Calculated properties

## chalcopyrite ZnGeP2 in I-42d, +0.5% uniaxial strain along [001]
DFT (PBEsol) results
remark: without LO-TO splitting
highest Γ-point phonon frequency: 385 cm⁻¹
experimental value: unstrained ZnGeP2 (I-42d): highest zone-centre phonon = 399 cm⁻¹ (optical phonon spectroscopy)